## BeTe [F-43m], S substituting for Te, 12.5% S
HSE06 results
lattice constant a: 5.539 Å
mean distance from the doped site to its 4 nearest neighbours: 2.221 Å
change in volume per atom: -4.777 %

## WVO4 [P-421m], Nb substituting for W, 25% Nb
r2SCAN results
lattice constant a: 4.674 Å
lattice constant c: 5.980 Å
mean distance from the doped site to its 6 nearest neighbours: 2.001 Å
change in volume per atom: 5.265 %

## C5Hf4Nb [#166], substitutional B on the C site (site 3 of 3), site fraction 1/20
r2SCAN results
lattice constant a: 3.262 Å
lattice constant c: 39.96 Å
mean distance from the doped site to its 6 nearest neighbours: 2.319 Å
change in volume per atom: 0.462 %

## Mo3Se3Te5V [#156], substitutional Cr on the Mo site (site 2 of 3), site fraction 1/9
rVV10 results
lattice constant a: 3.515 Å
lattice constant c: 27.38 Å
mean distance from the doped site to its 6 nearest neighbours: 2.607 Å
change in volume per atom: -0.330 %

## ordered TiTa0.5Nb0.5C2 [#99]
r2SCAN results
lattice constant a: 3.120 Å
lattice constant c: 8.806 Å

## delafossite CuInO2 [R-3m], S substituting for O, 3.12% S
HSE06 results
lattice constant a: 3.327 Å
lattice constant c: 17.47 Å
mean distance from the doped site to its nearest neighbour: 2.012 Å
change in volume per atom: 1.742 %

## stannite-type Cu2Se4SnZn
r2SCAN results
lattice constant a: 5.690 Å
lattice constant c: 11.43 Å
measured: a = 5.692 Å (polycrystal, powder X-ray diffraction)

## NdO2Rb [#166]
PBEsol results
lattice constant a: 3.581 Å
lattice constant c: 19.37 Å
density: 6.059 g/cm³
mean distance to the nearest neighbour: 2.509 Å
shortest distance between two atoms: 2.370 Å
measured: a = 3.638, c = 19.58 Å (diffraction)

## Ba2InSr [#99]
r2SCAN results
lattice constant a: 4.213 Å
lattice constant c: 11.21 Å

## CCoRh2Sc [#123], substitutional Fe on the Co site, site fraction 1/6
PBEsol results
lattice constant a: 4.058 Å
lattice constant c: 3.761 Å
mean distance from the doped site to its 2 nearest neighbours: 1.876 Å
change in volume per atom: 0.066 %

## ZrTiPt2Si2 [P-4m2], N substituting for Si (site 2 of 2), 1 in 8
r2SCAN results
lattice constant a: 4.210 Å
lattice constant c: 6.084 Å
mean distance from the doped site to its 4 nearest neighbours: 2.340 Å
change in volume per atom: 0.270 %

## In2BAs3 [P3m1], Ga substituting for In (site 4 of 4), 1 in 16
r2SCAN results
lattice constant a: 4.014 Å
lattice constant c: 20.00 Å
mean distance from the doped site to its 4 nearest neighbours: 2.426 Å
change in volume per atom: -1.085 %

## Mg3O8V2 [#64], substitutional Fe on the Mg site (site 2 of 2), site fraction 1/6
PBEsol results
lattice constant a: 6.012 Å
lattice constant b: 11.44 Å
lattice constant c: 8.297 Å
mean distance from the doped site to its 6 nearest neighbours: 2.054 Å
change in volume per atom: -0.425 %

## BaCu3O4 [#65], substitutional Mn on the Cu site (site 2 of 2), site fraction 1/12
r2SCAN results
lattice constant a: 5.514 Å
lattice constant b: 11.07 Å
lattice constant c: 3.925 Å
mean distance from the doped site to its 4 nearest neighbours: 1.881 Å
change in volume per atom: 0.220 %

## LuH2O2Cl [Pnma], S substituting for Cl, 1 in 8
HSE06 results
lattice constant a: 12.83 Å
lattice constant b: 3.521 Å
lattice constant c: 6.232 Å
mean distance from the doped site to its 3 nearest neighbours: 2.517 Å
change in volume per atom: 0.339 %

## In2S4Te [#87]
r2SCAN results
lattice constant a: 7.421 Å
lattice constant c: 6.797 Å

## ordered Cd0.875Zn0.125Se0.625Te0.375 [#156], substitutional Br on the Se site (site 3 of 5), site fraction 1/15
r2SCAN results
lattice constant a: 4.435 Å
lattice constant c: 28.93 Å
mean distance from the doped site to its 4 nearest neighbours: 2.934 Å
change in volume per atom: 1.344 %

## As2Co4Hf [#136], substitutional Sn on the As site, site fraction 1/8
r2SCAN results
lattice constant a: 7.041 Å
lattice constant c: 3.812 Å
mean distance from the doped site to its 6 nearest neighbours: 2.481 Å
change in volume per atom: 1.955 %

## ordered Mg0.5Cd0.5S0.5Se0.5 [#26], substitutional Cl on the S site, site fraction 1/8
r2SCAN results
lattice constant a: 4.238 Å
lattice constant b: 7.257 Å
lattice constant c: 6.823 Å
mean distance from the doped site to its 4 nearest neighbours: 2.724 Å
change in volume per atom: 2.045 %

## Cu3Ni4Pd [#13], substitutional In on the Pd site, site fraction 1/4
r2SCAN results
lattice constant a: 4.370 Å
lattice constant b: 5.145 Å
lattice constant c: 8.404 Å
mean distance from the doped site to its 12 nearest neighbours: 2.598 Å
change in volume per atom: 1.052 %

## Cu5Ni6Ta [#10]
r2SCAN results
lattice constant a: 4.274 Å
lattice constant b: 5.213 Å
lattice constant c: 6.156 Å
density: 10.33 g/cm³
mean distance to the nearest neighbour: 2.471 Å
β of the conventional cell: 94.41 °

## AlPt3 [#127], substitutional Co on the Al site, site fraction 1/8
r2SCAN results
lattice constant a: 5.470 Å
lattice constant c: 7.876 Å
mean distance from the doped site to its 10 nearest neighbours: 2.688 Å
change in volume per atom: -0.119 %

## TaWS2Se2 [Pm], Br substituting for Se (site 1 of 4), 1 in 8
r²SCAN+D3(BJ) results
lattice constant a: 5.732 Å
lattice constant b: 3.310 Å
lattice constant c: 12.45 Å
mean distance from the doped site to its 3 nearest neighbours: 2.597 Å
change in volume per atom: -1.635 %

## Al2MgO6Ti [#146], substitutional H on the O site (site 1 of 2), site fraction 1/24
HSE06 results
lattice constant a: 4.916 Å
lattice constant c: 13.24 Å
mean distance from the doped site to its 4 nearest neighbours: 2.076 Å
change in volume per atom: 0.433 %

## HfInZr2 [#123]
r2SCAN results
lattice constant a: 4.451 Å
lattice constant c: 4.438 Å
density: 8.984 g/cm³
mean distance to the nearest neighbour: 3.143 Å
mean distance from Zr to its 12 nearest neighbours: 3.144 Å

## S3Tl2Zr [#11], substitutional Sb on the Zr site, site fraction 1/4
r²SCAN+rVV10 results
lattice constant a: 7.923 Å
lattice constant b: 3.802 Å
lattice constant c: 10.23 Å
mean distance from the doped site to its 6 nearest neighbours: 2.623 Å
change in volume per atom: 0.816 %

## Hf2Si [#140], substitutional Ag on the Hf site, site fraction 1/16
r2SCAN results
lattice constant a: 6.531 Å
lattice constant c: 5.191 Å
mean distance from the doped site to its 15 nearest neighbours: 3.178 Å
change in volume per atom: -0.421 %

## ordered Mg0.25Cd0.75S0.25Te0.75 [#156], substitutional Se on the S site, site fraction 1/4
r2SCAN results
lattice constant a: 4.499 Å
lattice constant c: 14.74 Å
mean distance from the doped site to its 4 nearest neighbours: 2.706 Å
change in volume per atom: 0.751 %

## SbSc2Te [#194]
r2SCAN results
lattice constant a: 4.149 Å
lattice constant c: 13.71 Å
density: 5.513 g/cm³
mean distance to the nearest neighbour: 2.916 Å
shortest distance between two atoms: 2.886 Å

## CCs [#62]
r2SCAN results
lattice constant a: 9.615 Å
lattice constant b: 5.029 Å
lattice constant c: 10.43 Å
density: 3.817 g/cm³
mean distance to the nearest neighbour: 2.278 Å
shortest distance between two atoms: 1.262 Å
measured: a = 9.545, b = 5.001, c = 10.374 Å (on the paper's own axes)

## N6Zn [#5], substitutional Mo on the Zn site, 12.5% Mo-doped
r2SCAN results
lattice constant a: 11.23 Å
lattice constant b: 5.351 Å
lattice constant c: 7.196 Å
change in volume per atom: 0.196 %

## ordered Cd0.5Zn0.5Se0.5Te0.5 [#24], substitutional Sb on the Se site (site 2 of 2), site fraction 1/8
r2SCAN results
lattice constant a: 6.073 Å
lattice constant b: 6.061 Å
lattice constant c: 25.11 Å
mean distance from the doped site to its 4 nearest neighbours: 2.687 Å
change in volume per atom: 1.050 %